DFT results

Within r²SCAN+D3(BJ), 2H-SnS2 in P-3m1 is found to have a volume of 23.0 Å³ per atom.
Ba2Sc2Ag2S4TeSe in Amm2 was studied in DFT (r2SCAN), where its calculated band gap equals 0.96 eV.
GaCsCl3 in P-1 was studied in DFT-PBEsol, where its lattice constant b equals 7.113 Å, its lattice constant c equals 8.334 Å, its density equals 3.017 g/cm³ and its mean distance to the nearest neighbour equals 2.488 Å.
AlGaS2Te in Cc was studied in PET-OMAD-S (machine-learned potential), where its formation energy equals -0.71 eV per atom.
In the lab, CaMoO4 (I41/a) shows a volume of 12.98 Å³/atom (diffraction). calcium molybdenum oxide (CaMoO4) in P2_1/c was studied in DFT-PBEsol, where its volume equals 33.0 Å³ per atom.
Within AM05, CuRh2Ir2 in Cm (at 20 gigapascals) is found to have a density of states within about 0.2 eV of the Fermi level of 0.915 states/eV per atom.
Within N12, CuTi2Ge in P4/mmm is found to have a volume of 14.4 Å³ per atom.
Measurements on unstrained SnNi3 (P63/mmc) find a volume of 12.89 Å³/atom (diffraction). hexagonal SnNi3 ((10-10) biaxial strain, ε = +1.6%) was studied in r²SCAN+rVV10, where its volume equals 12.6 Å³ per atom.
Ni2PtCu3 in P3m1 was studied in DFT (r2SCAN), where its magnetic moment equals 0.23 μB per atom.
1T-niobium(IV) selenide in P-3m1 ([11-20], [0001] shear strain component = +5.4%) was studied in vdW-DF-C09, where its lowest optical phonon at the zone centre (negative if imaginary) equals 144.7 cm⁻¹.
Within TASK, Al2B6N5P3 in P3m1 is found to have a hole mass (harmonic mean over directions) of 0.325 m_e.
Within DFT-PBEsol, Al3N2P in Imm2 is found to have a shear modulus (Hill average) of 78.57 GPa, a Young's modulus (Hill average) of 199.8 GPa, a Poisson's ratio (Hill average) of 0.271, a Vickers hardness (empirical estimate) of 11.86 GPa, a longitudinal speed of sound in a polycrystal of 9.192 km/s and a transverse speed of sound in a polycrystal of 5.149 km/s.
Within PBEsol+DMFT, Au3Rh2 in I4/mmm is found to have a largest lasting moment of a d shell in the paramagnet of 0.334 μB, a largest instantaneous moment of a d shell of 1.275 μB and a mass enhancement of the quasiparticles of 1.371.
InCuAg2 in F-43m was studied in DFT-PBEsol, where its formation energy equals 0.02 eV per atom.
ordered Hg0.5Mg0.5Se in Cm (at 4 gigapascals) was studied in PBE0-1/3, where its calculated band gap equals 2.84 eV.
ordered CdS0.5Se0.5 in I-42d was studied in DFT-PBEsol (remark: without LO-TO splitting), where its highest zone-center phonon equals 277 cm⁻¹.
Within MACE-MPA-0 (machine-learned potential), Ba4PO in P2/m is found to have a volume of 40.6 Å³ per atom.
PbInCuTe3Se in P1 was studied in optB88-vdW (remark: doubtful: it includes the strain energy of another functional's geometry), where its formation energy equals -0.16 eV per atom.
Within DFT-PBEsol, BaRhZn2 in R-3m is found to have a volume of 22.7 Å³ per atom.
Within PET-OMAD-S (machine-learned potential), PbLi3 in Fm-3m (at 3 gigapascals) is found to have a lowest optical phonon at the zone centre (negative if imaginary) of 218.0 cm⁻¹.
Pd2Mo in I4/mmm was studied in HSEsol, where its density of states within about 0.2 eV of the Fermi level equals 0.521 states/eV per atom and its mean Fermi velocity equals 2.954 10⁵ m/s.
Within r²SCAN+D3(BJ), Li2H6PtO6 in P-3 ((0001) biaxial strain, ε = -2.25%) (remark: without LO-TO splitting) is found to have a highest zone-center phonon of 3576 cm⁻¹.
Within PET-OMAD-S (machine-learned potential), ordered Zr2Al0.5Ga0.5 in I422 (remark: without LO-TO splitting) is found to have a highest zone-center phonon of 311 cm⁻¹.
WTa2N3 in Cm was studied in DFT-PBEsol (remark: without LO-TO splitting), where its highest zone-center phonon equals 586 cm⁻¹.
IrRh2Zn in I-4m2 was studied in LAK, where its density of states within about 0.2 eV of the Fermi level equals 0.645 states/eV per atom and its mean Fermi velocity equals 3.750 10⁵ m/s.
Within hybrid DFT (HSE06), InV5 in Cmmm (remark: doubtful: it includes the strain energy of another functional's geometry) is found to have a formation energy of -0.01 eV per atom.
Within hybrid DFT (HSE06), CuAgZn in P3m1 is found to have a density of states within about 0.2 eV of the Fermi level of 0.226 states/eV per atom and a mean Fermi velocity of 13.56 10⁵ m/s.
KSeO4 in P-1 was studied in MACE-MPA-0 (machine-learned potential), where its volume equals 18.4 Å³ per atom.
Within DFT-PBEsol, Rb5CsOTe2 in Cm is found to have a formation energy of -1.02 eV per atom.
Within DFT-PBEsol, RhIrMo2 in I4/mmm (remark: without LO-TO splitting) is found to have a highest zone-center phonon of 214 cm⁻¹.
Within DFT-PBEsol, CsPS3 in Immm is found to have a calculated band gap of 1.78 eV.
Within DFT-PBEsol, TiRe in Pm-3m is found to have a phonon-limited resistivity at 300 K of 5.5 μΩ cm.